Q: What does r2SCAN give for Ti2AuSn (space group P4/mmm)?
A: The ε$_{2}$ at 3 eV excluding the intraband (Drude) term is 13 and the ε$_{2}$ at 5 eV excluding the intraband (Drude) term is 16.

Task: estimate the r2SCAN result for VB (space group Pnma, orthorhombic).
Answer: cell volume per atom 9.0 Å³/atom
In the lab, VB (Cmcm) shows a volume of 9.16 Å³/atom (295 K, diffraction).

Q: What does r2SCAN give for Sb$_{2}$O$_{5}$ (space group Pbam, orthorhombic)?
A: The cell volume per atom is 12.2 Å³/atom.
Experimentally, Sb2O5 (C2/c) has a volume of 11.37 Å³/atom (diffraction).

Q: What does HSE06 give for CsRbMnBr4 (space group P21/m)?
A: The theoretical band gap is 4.68 eV.

Q: What does r2SCAN give for YZn$_{2}$Ga (space group P6$_{3}$/mmc, hexagonal)?
A: The average net Bader charge per Y atom is 1.60 e, the average net Bader charge per Zn atom is -0.50 e and the average net Bader charge per Ga atom is -0.60 e.

Task: estimate the r²SCAN+rVV10 result for K$_{2}$Sc$_{2}$Bi$_{2}$Se (space group I4/mmm, tetragonal).
Answer: average interband contribution to Im(ε) in the 800–2500 nm range 6.0

Q: What does r²SCAN shifted to the HSE06 gap give for CaAl$_{3}$AmO$_{7}$ (space group P2$_{1}$, monoclinic)?
A: The long-wavelength refractive index is 1.71, the electronic dielectric constant is 2.91, the refractive index at 589 nm is 1.73, the static electronic birefringence is 0.023, the Δn(589 nm) is 0.033 and the Abbe number (ν$_{d}$) is 47.

Q: What does r²SCAN+rVV10 give for LiBiSn2Se4 (space group P2/m)?
A: The ε$_{2}$ at 0.5 eV excluding the intraband (Drude) term is 8.8, the ε$_{2}$ at 0.75 eV excluding the intraband (Drude) term is 12, the ε$_{2}$ at 1 eV excluding the intraband (Drude) term is 18, the ε$_{2}$ at 1.25 eV excluding the intraband (Drude) term is 22, the ε$_{2}$ at 1.5 eV excluding the intraband (Drude) term is 28 and the ε$_{2}$ at 2 eV excluding the intraband (Drude) term is 29.

Q: What does r²SCAN+rVV10 give for C$_{13}$H$_{19}$NO$_{6}$ (space group P2$_{1}$, monoclinic)?
A: The N 2p orbital occupancy per atom is 3.3 and the occupied N 2p band center relative to the valence band maximum is -4.48 eV.

Q: What does r²SCAN shifted to the HSE06 gap give for double perovskite He$_{2}$CaZrF$_{6}$?
A: The long-wavelength refractive index is 1.38, the electronic dielectric constant is 1.92, the refractive index at 589 nm is 1.39, the Abbe number (ν$_{d}$) is 84, the optical absorption edge at 1 μm⁻¹ (direct transitions only) is 9.39 eV and the theoretical onset energy in excess of the band gap E$_{g}$ is 0.14 eV.

Task: estimate the r2SCAN result for Sc$_{3}$RuGa$_{3}$ (space group C2/m, monoclinic).
Answer: ΔE$_{f}$ -0.63 eV atom⁻¹

Q: What does HSE06 give for EuAl2O(BO3)2 (space group R32)?
A: The theoretical minimum direct band gap is 2.83 eV.

Q: What does r2SCAN give for Pd3PtB (space group Immm)?
A: The Pd 4d partial density of states at the Fermi level per eV per Pd atom is 0.26, the Pt 5d partial density of states at the Fermi level per eV per Pt atom is 0.25 and the B 2p partial density of states at the Fermi level per eV per B atom is 0.16.

Task: estimate the r2SCAN result for Zr$_{2}$Pd$_{2}$AgAuIn$_{2}$ (space group P$\bar{4}$m2, tetragonal).
Answer: Zr 4d orbital occupancy per atom 3.0, Zr 4d-band center vs. E$_{F}$ (occupied states) -2.47 eV, Pd 4d orbital occupancy per atom 9.3, Pd 4d-band center vs. E$_{F}$ (occupied states) -3.27 eV, Ag 4d orbital occupancy per atom 9.7 and Ag 4d-band center vs. E$_{F}$ (occupied states) -5.57 eV

Q: What does r2SCAN give for Zr$_{2}$WMn$_{3}$ (space group R$\bar{3}$m, rhombohedral)?
A: The ε$_{2}$ at 3 eV excluding the intraband (Drude) term is 19 and the ε$_{2}$ at 5 eV excluding the intraband (Drude) term is 12.

Task: estimate the HSE06 with spin–orbit coupling result for Ca3Bi2Te6 (space group R-3m).
Answer: largest eigenvalue of the hole effective mass tensor 7.8 m₀, density-of-states mass m$_{d}$* for holes 0.33 m₀ and effective valence band density of states (300 K) 4.8e+18 per cm³

Task: estimate the r²SCAN+rVV10 shifted to the HSE06 gap result for Sr3OTe2 (space group C2/c).
Answer: optical absorption edge at 1 μm⁻¹ (direct transitions only) 3.47 eV, theoretical onset energy in excess of the band gap E$_{g}$ 0.20 eV, optical absorption edge at 10 μm⁻¹ (direct transitions only) 3.83 eV, absorption coefficient at 589 nm from direct transitions 0.00 per μm and ideal solar conversion efficiency of a 0.5 micron thick PV cell without phonon-assisted absorption 1.4 %

Q: What does r²SCAN+rVV10 give for C$_{11}$H$_{9}$AgClN$_{3}$S (space group P$\bar{1}$, triclinic)?
A: The Ag 4d orbital occupancy per atom is 9.8, the occupied Ag 4d band center relative to the valence band maximum is -2.49 eV, the C 2p orbital occupancy per atom is 2.8, the occupied C 2p band center relative to the valence band maximum is -5.19 eV, the N 2p orbital occupancy per atom is 3.2 and the occupied N 2p band center relative to the valence band maximum is -5.71 eV.

Q: What does r2SCAN give for BaPt$_{3}$Ge$_{2}$ (space group C2/m, monoclinic)?
A: The average net Bader charge per Ba atom is 1.30 e, the average net Bader charge per Pt atom is -0.67 e and the average net Bader charge per Ge atom is 0.36 e.

Task: estimate the r2SCAN result for Hf$_{6}$Rh$_{5}$Zn (space group Immm, orthorhombic).
Answer: plasma energy ħω_p 3.69 eV, root-mean-square Fermi velocity 3.57 ×10⁵ m/s, λ × ρ$_{0}$ 14.0 ×10⁻¹⁶ Ω m², minimum plasma frequency 3.05 eV, largest principal plasma frequency 4.17 eV and ρλ product along the best axis 10.8 ×10⁻¹⁶ Ω m²

Task: estimate the r²SCAN+rVV10 result for La$_{5}$SiTe$_{4}$ (space group I4/m, tetragonal).
Answer: plasma energy ħω_p 3.80 eV, root-mean-square Fermi velocity 5.95 ×10⁵ m/s, λ × ρ$_{0}$ 20.8 ×10⁻¹⁶ Ω m², minimum plasma frequency 3.65 eV, largest principal plasma frequency 4.09 eV and ρλ product along the best axis 18.6 ×10⁻¹⁶ Ω m²

Task: estimate the r²SCAN+rVV10 result for Ni$_{2}$AsSe$_{3}$ (space group P$\bar{3}$m1, trigonal).
Answer: magnetic moment 0.00 μ_B/atom

Q: What does r²SCAN+rVV10 shifted to the HSE06 gap give for NaBiGeS$_{3}$ (space group P2$_{1}$/m, monoclinic)?
A: The n(589 nm) at 19° from the a axis is 2.86, the n(589 nm) at 35° from c is 3.08 and the real part of the refractive index for E ∥ b at 589 nm is 4.20.

Q: What does r2SCAN give for ZrSe$_{2}$ (space group P2$_{1}$/m, monoclinic)?
A: The average Bader volume of Zr is 13.8 Å^3 and the average Bader volume of Se is 28.5 Å^3.